SevenNet-l3i5 (machine-learned potential) predicts that Al2CTe (space group R3m) has a volume of 19 Å³/atom. DFT-PBE gives AgAl3 (space group Pm-3m) a density of states within about 0.2 eV of the Fermi level of 0.343 states/eV per atom, a mean Fermi velocity of 13.28 10⁵ m/s, a Drude plasma energy (mean over directions) of 10.25 eV and a resistivity times mean free path, ρλ (mean over directions) of 6.729 10⁻¹⁶ Ω m². DFT-PBEsol predicts that Pd₂CrNiO₄ (space group P2/m) has a volume of 11 Å³/atom. optB88-vdW gives 1T-niobium ditelluride (space group P-3m1) (remark: without LO-TO splitting) a top optical phonon of 246 cm-1. In the lab, NbTe2 (monoclinic distorted 1T, C2/m) shows a highest zone-centre phonon of 254.1 cm⁻¹ (Raman spectroscopy). DFT-r2SCAN gives an atomically thin sheet of gallium selenide (+0.75% biaxial strain in its plane) an electron affinity of 3.7 eV. DFT-r2SCAN gives InAlNSb (space group P3m1) (+3% shear strain between [11-20] and [1-100]) a density of states within about 0.2 eV of the Fermi level of 0.201 states/eV per atom. MACE-MPA-0 (machine-learned potential) gives Hg2SSe (space group P3m1) a volume of 29 Å³/atom. DFT-PBE gives NiSn2Sb2 (space group P-3m1) (at 2 GPa) a density of states within about 0.2 eV of the Fermi level of 0.627 states/eV per atom. MACE-MPA-0+D3(BJ) (machine-learned potential) predicts that Sc₃In₂N₅ (space group R-3m) (+1.5% biaxial strain in the (0001) plane) (remark: without LO-TO splitting) has a top optical phonon of 552 cm-1. DFT (LDA) predicts that In₃AlO₆ (space group R-3) (R3 order with 12% unlike pairs) (remark: doubtful) has a hole mass (harmonic mean over directions) of 1.377 m_e. DFT-PBEsol predicts that NiAs-type titanium monoantimonide (+2% uniaxial strain along [0001]) has a lattice constant a of 3.945 Å, a lattice constant c of 6.335 Å, a density of 6.599 g/cm³, a mean distance to the nearest neighbour of 2.774 Å, a shortest distance from Sb to its first shell of neighbours of 2.774 Å and a longest distance from Sb to its first shell of neighbours of 2.774 Å. Experimentally, unstrained TiSb (P63/mmc) has a = 4.103, c = 6.284 Å (diffraction). DFT-PBEsol gives chalcopyrite NaPN₂ (-2.4% biaxial strain in the (001) plane) a strain normal to the (001) plane of 3.079 %. DFT-PBE gives MgHgZn₂S₄ (space group P3m1) (remark: without LO-TO splitting) a top optical phonon of 368 cm-1. DFT-PBEsol gives rock-salt vanadium monohydride (remark: without LO-TO splitting) a top optical phonon of 1047 cm-1. PET-MAD-S 1.6 (machine-learned potential) gives Hf₂Nb₂Mo₂C₅ (space group Cm) a volume of 12 Å³/atom. DFT-r2SCAN gives cubic BaZrO3 (space group Pm-3m) a calculated band gap of 3.7 eV. Measurements on BaZrO3 (Pm-3m) find a band gap of 5.1 eV (powder, UV-vis diffuse reflectance). SevenNet-l3i5 (machine-learned potential) predicts that MnFe₃ (space group Cmmm) has a bulk modulus of 103 GPa. DFT (LDA) predicts that Al₂PAs (space group R3m) has a shear modulus (Hill average) of 43.73 GPa, a Young's modulus (Hill average) of 110.9 GPa, an elastic constant C11 of 146.6 GPa, an elastic constant C12 of 50.97 GPa and an elastic constant C13 of 41.69 GPa. DFT-PBE predicts that Ni₂GeSi (space group P2₁/m) has a lattice constant a of 5.292 Å, a lattice constant b of 3.406 Å, a lattice constant c of 5.769 Å, a density of 6.966 g/cm³, a mean distance to the nearest neighbour of 2.317 Å and a β of the conventional cell of 90.03 °. PW91 gives BaCu₂O₂ (space group I4₁/amd) (-3% biaxial strain in the (100) plane) a hole mass (harmonic mean over directions) of 0.811 m_e. DFT-PBEsol gives barium calcium tungstate (space group I4/m) (-3% biaxial strain in the (110) plane) an energy relative to the unstrained cell of 24.63 meV/atom and a mean in-plane stress, positive in tension of -9.380 GPa. DFT-r2SCAN predicts that Ir₃O₄ (space group Fd-3m) has a net moment of 0.0 μB/atom. DFT-PBE gives NiCu₃ (space group R-3m) (-0.5% biaxial strain in the (0001) plane) (remark: doubtful) a strain normal to the (0001) plane of 0.334 %. DFT-HSE06 predicts that an atomically thin sheet of Ga₂Se₂Te (remark: doubtful: this k-mesh is coarse for a metal) has a work function of 5.2 eV.